| Crystal | Space group | System | Method | Calculated energy band gap [eV] | experiment |
|---|---|---|---|---|---|
| NbS2H | R3m | - | HSE06+D3(BJ) | 2.2 | - |
| SrCaSe4 | Imma | - | GGA-PBEsol | 0.0 | - |
| CHN5O3 | Cc | -0.8% uniaxial strain along [001] | rVV10 | 2.9 | - |
| LaC2 | C2/m | - | HSE | 0.0 | LaC2 (I4/mmm): band gap 0 eV (a metal, no gap) |
| Sn3Se4 | P21/c | - | MS0 | 0.0 | - |
| Fe₃Se₄ (triiron tetraselenide) | P6₃/m | - | r²SCAN | 0.0 | Fe3Se4 (C2/m): band gap 0 eV (metallic, no gap) |
| SrCaTiO₄ | Cmcm | using the SrCaGeO₄ cell parameters | DD-r²SCANH | 4.2 | - |
| Ca₂VO₄ | I4̄2d | nonmagnetic calculation | GGA-PBEsol | 0.0 | - |
| Sr₃GeS | Pm3̄m | - | CAM-B3LYP | 2.1 | - |
| MgZnSe₂ | P6̄m2 | - | WC | 0.0 | - |
| Cd₂SeTe | Pmmn | - | HSE | 0.0 | - |
| La₂MoO₂ | I4/mmm | - | LAK | 0.0 | - |
| anti-ThCr2Si2-type Gd₂BiO₂ | - | - | HSE12s | 0.0 | - |
| LaY₃As₄ | Cmmm | - | GGA-PBEsol | 0.0 | - |
| NaBiS₂ (sodium bismuth sulfide) | R3̄m | R3̄m symmetry prior to optimization | GW (G₀W₀@PBE) | 2.1 | NaBiS2 (alloy, Fm-3m): band gap 1.4 eV (nanostructure, optical absorption) |
| FeZrF6 | P4/mmm | P4/mmm order with 67% unlike pairs | GGA-PBEsol | 0.0 | - |
| Cs2CeCl6 | P-3m1 | - | SG4 | 1.8 | - |
| CdO (cadmium oxide) | Pm3̄m | - | HSE | 0.0 | CdO (Fm-3m): optical gap 2.5 eV (direct) |
| CsBrF₆ (cesium hexafluorobromate) | R3̄m | - | DD-PBE0 | 7.7 | - |
| O3-NaScO₂ | - | [0001], [11̄00] shear strain component = +2.25% | GGA-PBEsol | 4.0 | - |
| RbCl₃ | R3̄m | using the KCl₃ cell parameters | GW (G₀W₀@PBE) | 5.7 | - |
| C₃H₉ClSi | P2₁/m | - | DD-r²SCANH | 9.6 | - |
| corundum-type indium(III) oxide | - | - | r²SCAN0 | 3.9 | band gap 3.0 eV (corundum type, approximate) |
| AgNaIn2Te4 | Fmm2 | - | B3PW91 | 1.4 | - |